Calculated properties

According to DFT-r2SCAN, indium tin telluride (InSnTe2) in P4/mmm (-0.5% biaxial strain in the (001) plane) has a lattice parameter along the a axis of 4.443 angstrom, a lattice parameter c of 6.313 angstrom, a mass density of 6.512 g cm⁻³, an average nearest-neighbor distance ⟨dNN⟩ of 3.142 angstrom, a shortest Te–neighbor distance in the first coordination shell of 3.142 angstrom and a longest Te–neighbour distance in the first coordination sphere of 3.157 angstrom.
At the DFT-PBEsol level, Pt3Pd intermetallic in Cmmm (+1% uniaxial strain along [100]) shows a lattice parameter along the a axis of 5.593 angstrom, a b of 7.761 angstrom, a lattice parameter c of 2.751 angstrom, a mass density of 19.24 g cm⁻³, an average nearest-neighbor distance ⟨dNN⟩ of 2.751 angstrom and a shortest Pd–neighbor distance in the first coordination shell of 2.751 angstrom.
According to PBE+D3(BJ), TaSnSe4 in P-3m1 (+1.5% biaxial strain in the (0001) plane) has a lattice parameter along the a axis of 3.703 angstrom, a lattice parameter c of 12.03 angstrom, a mass density of 7.155 g cm⁻³, an average nearest-neighbor distance ⟨dNN⟩ of 2.669 angstrom, a shortest Se–neighbor distance in the first coordination shell of 2.643 angstrom and a longest Se–neighbour distance in the first coordination sphere of 2.694 angstrom.
According to PBE+U, strontium lutetium manganese fluoride (SrLu2MnF10) in I4/mmm has a lattice parameter along the a axis of 7.981 angstrom and a lattice parameter c of 11.30 angstrom.
According to DFT-PBEsol, C54 titanium disilicide in Fddd (+1.5% uniaxial strain along [010]) has a lattice parameter along the a axis of 4.756 angstrom, a b of 8.306 angstrom, a lattice parameter c of 8.494 angstrom, a mass density of 4.119 g cm⁻³, an average nearest-neighbor distance ⟨dNN⟩ of 2.524 angstrom and a shortest Si–neighbor distance in the first coordination shell of 2.517 angstrom. Experimentally, TiSi2 (Fddd) has a = 4.8, b = 8.27, c = 8.55 Å (quoted from Rosenkranz and Frommeyer, on the paper's own axes). Experimentally, unstrained TiSi2 (orthorhombic, Fddd) has a density of 4.02 g/cm³ (293 K).
At the DFT-PBEsol level, Fe3NiP4 in Pm (+3% uniaxial strain along [100]) shows a lattice parameter along the a axis of 5.137 angstrom, a b of 3.179 angstrom, a lattice parameter c of 5.544 angstrom, a mass density of 6.422 g cm⁻³, an average nearest-neighbor distance ⟨dNN⟩ of 2.210 angstrom and a shortest Ni–neighbor distance in the first coordination shell of 2.228 angstrom.
At the PBE+D3(BJ) level, WAsBr in P-6m2 shows a lattice parameter along the a axis of 3.123 angstrom, a lattice parameter c of 13.62 angstrom, a mass density of 9.778 g cm⁻³, an average nearest-neighbor distance ⟨dNN⟩ of 2.629 angstrom, a shortest As–neighbor distance in the first coordination shell of 2.602 angstrom and a longest As–neighbour distance in the first coordination sphere of 2.602 angstrom.
According to DFT-PBEsol, AgCu3Ni2Sn2 intermetallic in Pm (+1% biaxial strain in the (001) plane) has a lattice parameter along the a axis of 5.408 angstrom, a b of 4.365 angstrom, a lattice parameter c of 5.442 angstrom, a mass density of 9.586 g cm⁻³, an average nearest-neighbor distance ⟨dNN⟩ of 2.597 angstrom and a shortest Ni–neighbor distance in the first coordination shell of 2.610 angstrom.
According to DFT-PBE, TiCo2Al in P4/mmm (+1% biaxial strain in the (110) plane) has a lattice parameter along the a axis of 4.117 angstrom, a lattice parameter c of 2.959 angstrom, a mass density of 6.381 g cm⁻³, an average nearest-neighbor distance ⟨dNN⟩ of 2.535 angstrom, a shortest Co–neighbor distance in the first coordination shell of 2.535 angstrom and a longest Co–neighbour distance in the first coordination sphere of 2.535 angstrom.
At the DFT-PBEsol level, sodium bismuth disulfide in R-3m (at 4.5 GPa) shows a lattice parameter along the a axis of 3.929 angstrom, a lattice parameter c of 19.32 angstrom, a mass density of 5.710 g cm⁻³, an average nearest-neighbor distance ⟨dNN⟩ of 2.780 angstrom, a shortest S–neighbor distance in the first coordination shell of 2.779 angstrom and a longest S–neighbour distance in the first coordination sphere of 2.785 angstrom.
At the DFT-PBEsol level, ordered Hf0.5Zr0.5O2 in P21 shows a lattice parameter along the a axis of 5.103 angstrom, a b of 5.187 angstrom, a lattice parameter c of 5.269 angstrom, a mass density of 8.059 g cm⁻³, an average nearest-neighbor distance ⟨dNN⟩ of 2.075 angstrom and a conventional unit-cell parameter β of 99.58 deg.
According to DFT-PBE, tantalum niobium oxide (TaNbO5) in Pmn21 has a lattice parameter along the a axis of 3.858 angstrom, a b of 3.950 angstrom, a lattice parameter c of 13.06 angstrom, a mass density of 5.902 g cm⁻³, an average nearest-neighbor distance ⟨dNN⟩ of 1.885 angstrom and a shortest O–neighbor distance in the first coordination shell of 1.794 angstrom.
At the DFT-PBEsol level, scandium aluminum oxide (ScAl3O6) in R3 shows a lattice parameter along the a axis of 4.921 angstrom, a lattice parameter c of 13.22 angstrom, a mass density of 3.986 g cm⁻³, an average nearest-neighbor distance ⟨dNN⟩ of 1.888 angstrom, a shortest O–neighbor distance in the first coordination shell of 1.861 angstrom and a longest O–neighbour distance in the first coordination sphere of 2.202 angstrom.
According to rev-vdW-DF2, lead zirconium telluride (PbZrTe3) in R3m has a lattice parameter along the a axis of 4.096 angstrom, a lattice parameter c of 33.29 angstrom, a mass density of 7.018 g cm⁻³ and an average nearest-neighbor distance ⟨dNN⟩ of 2.949 angstrom.
According to DFT-r2SCAN, titanium tantalum oxide (TiTaO4) in P-421m (-2.25% biaxial strain in the (001) plane) has a lattice parameter along the a axis of 4.605 angstrom, a lattice parameter c of 6.278 angstrom, a mass density of 7.306 g cm⁻³, an average nearest-neighbor distance ⟨dNN⟩ of 1.953 angstrom, a shortest Ti–neighbor distance in the first coordination shell of 1.944 angstrom and a longest Ti–neighbour distance in the first coordination sphere of 2.109 angstrom.
According to PBE+D3(BJ), moncheite (platinum ditelluride) (at 3 GPa) has a lattice parameter along the a axis of 4.025 angstrom, a lattice parameter c of 4.959 angstrom, a mass density of 10.75 g cm⁻³, an average nearest-neighbor distance ⟨dNN⟩ of 2.688 angstrom, a shortest Te–neighbor distance in the first coordination shell of 2.688 angstrom and a longest Te–neighbour distance in the first coordination sphere of 2.688 angstrom. In experiments on PtTe2 (moncheite, P-3m1) at ambient pressure, the density is 10.16 g/cm³. In experiments on PtTe2 (trigonal 1T, P-3m1) at ambient pressure, a = 4.026, c = 5.223 Å (single crystal, single-crystal X-ray diffraction).
At the DFT-PBEsol level, SrZrBi2 intermetallic in R-3m shows a lattice parameter along the a axis of 4.304 angstrom, a lattice parameter c of 23.13 angstrom, a mass density of 8.012 g cm⁻³ and an average nearest-neighbor distance ⟨dNN⟩ of 3.073 angstrom.
According to DFT-PBEsol, PtCuAl intermetallic in I4mm has a lattice parameter along the a axis of 3.105 angstrom, a lattice parameter c of 8.353 angstrom, a mass density of 11.78 g cm⁻³, an average nearest-neighbor distance ⟨dNN⟩ of 2.568 angstrom, a shortest Pt–neighbor distance in the first coordination shell of 2.581 angstrom and a longest Pt–neighbour distance in the first coordination sphere of 3.105 angstrom.
According to DFT-PBEsol, Sr3LaTaAl3O12 in Amm2 (-1.6% uniaxial strain along [100]) has a lattice parameter along the a axis of 3.817 angstrom, a b of 10.88 angstrom, a lattice parameter c of 10.92 angstrom, a mass density of 6.269 g cm⁻³, an average nearest-neighbor distance ⟨dNN⟩ of 2.045 angstrom and a shortest O–neighbor distance in the first coordination shell of 1.894 angstrom.
At the PBE+D3(BJ) level, zirconium(IV) telluride in P-3m1 shows a lattice parameter along the a axis of 3.864 angstrom, a lattice parameter c of 6.512 angstrom, a mass density of 6.832 g cm⁻³, an average nearest-neighbor distance ⟨dNN⟩ of 2.881 angstrom, a shortest Te–neighbor distance in the first coordination shell of 2.881 angstrom and a longest Te–neighbour distance in the first coordination sphere of 2.881 angstrom. Experiment gives ZrTe2 (P-3m1) a = 3.95, c = 6.63 Å (octahedral coordination) and a density of 6.38 g/cm³.
At the DFT-PBEsol level, CsCl-type rubidium chloride shows a lattice parameter along the a axis of 3.888 angstrom, a mass density of 3.417 g cm⁻³, an average nearest-neighbor distance ⟨dNN⟩ of 3.367 angstrom, a shortest Rb–neighbor distance in the first coordination shell of 3.367 angstrom and a longest Rb–neighbour distance in the first coordination sphere of 3.367 angstrom. Experiment gives RbCl (phase not stated) a density of 2800 kg/m³ (cubic).
At the DFT-r2SCAN level, ordered Ba0.5Ca0.5TiO3 in Amm2 shows a lattice parameter along the a axis of 7.797 angstrom, a b of 5.580 angstrom, a lattice parameter c of 5.634 angstrom, a mass density of 5.002 g cm⁻³ and an average nearest-neighbor distance ⟨dNN⟩ of 2.023 angstrom.
At the DFT-PBEsol level, KTiPCl in R3m (-3% uniaxial strain along [0001]) shows a lattice parameter along the a axis of 3.735 angstrom, a lattice parameter c of 21.35 angstrom, a mass density of 2.963 g cm⁻³, an average nearest-neighbor distance ⟨dNN⟩ of 2.658 angstrom, a shortest Cl–neighbor distance in the first coordination shell of 2.734 angstrom and a longest Cl–neighbour distance in the first coordination sphere of 2.734 angstrom.
At the DFT-PBEsol level, a 2D slab of MoSTe shows a lattice parameter along the a axis of 3.314 angstrom, an average nearest-neighbor distance ⟨dNN⟩ of 2.507 angstrom and a vertical distance between the top and bottom atoms of 3.369 angstrom.
At the DFT-PBEsol level, alpha-nickel sulphide in P63/mmc (+1% uniaxial strain along [1-100]) shows a lattice parameter along the a axis of 3.426 angstrom, a lattice parameter c of 5.070 angstrom, a mass density of 5.900 g cm⁻³, an average nearest-neighbor distance ⟨dNN⟩ of 2.335 angstrom, a shortest S–neighbor distance in the first coordination shell of 2.335 angstrom and a longest S–neighbour distance in the first coordination sphere of 2.355 angstrom. Experimentally, unstrained NiS (NiAs type, P63/mmc) has a density of 5.5 g/cm³. Experimentally, unstrained NiS (hexagonal, P63/mmc) has a = 9.616 Å.
At the PBE+U level, Na3Tl3FeO4 in P63mc shows a lattice parameter along the a axis of 8.961 angstrom and a lattice parameter c of 5.865 angstrom.
At the DFT-PBEsol level, lithium metatantalate in Cmcm (-3% biaxial strain in the (100) plane) shows a lattice parameter along the a axis of 6.763 angstrom, a b of 7.301 angstrom, a lattice parameter c of 5.466 angstrom, a mass density of 5.805 g cm⁻³, an average nearest-neighbor distance ⟨dNN⟩ of 1.872 angstrom and a shortest Li–neighbor distance in the first coordination shell of 1.852 angstrom. Measurements on unstrained LiTaO3 (3m, R3c) find a density of 7.45 g/cm³ (single crystal).
At the rev-vdW-DF2 level, GeBi3SbTe7 in P3m1 shows a lattice parameter along the a axis of 4.368 angstrom, a lattice parameter c of 23.91 angstrom, a mass density of 7.208 g cm⁻³, an average nearest-neighbor distance ⟨dNN⟩ of 3.066 angstrom, a shortest Bi–neighbor distance in the first coordination shell of 3.077 angstrom and a longest Bi–neighbour distance in the first coordination sphere of 3.274 angstrom.
According to DFT-PBE, ordered Ga0.875Al0.125As in Cm (+1% biaxial strain in the (100) plane) has a lattice parameter along the a axis of 14.08 angstrom, a b of 8.233 angstrom, a lattice parameter c of 7.129 angstrom, a mass density of 4.759 g cm⁻³, an average nearest-neighbor distance ⟨dNN⟩ of 2.497 angstrom and a shortest Ga–neighbor distance in the first coordination shell of 2.497 angstrom.
At the DFT-PBE level, Ba4CaZr5O15 in Cmmm (-1% uniaxial strain along [001]) shows a lattice parameter along the a axis of 5.972 angstrom, a b of 29.79 angstrom, a lattice parameter c of 4.167 angstrom, a mass density of 5.759 g cm⁻³, an average nearest-neighbor distance ⟨dNN⟩ of 2.263 angstrom and a shortest Ba–neighbor distance in the first coordination shell of 2.944 angstrom.
At the DFT-r2SCAN level, CsRbPtI6 in F-43m (-1.6% biaxial strain in the (111) plane) shows a lattice parameter along the a axis of 11.39 angstrom, a mass density of 5.288 g cm⁻³, an average nearest-neighbor distance ⟨dNN⟩ of 2.984 angstrom, a shortest Pt–neighbor distance in the first coordination shell of 2.695 angstrom, a longest Pt–neighbour distance in the first coordination sphere of 2.695 angstrom and an εzz (z normal to the (111) plane) of 0.920 %.
According to DFT-PBEsol, silver bismuth fluoride (AgBiF4) in Cmmm has a lattice parameter along the a axis of 7.461 angstrom, a b of 7.816 angstrom, a lattice parameter c of 3.714 angstrom, a mass density of 6.024 g cm⁻³ and an average nearest-neighbor distance ⟨dNN⟩ of 2.281 angstrom.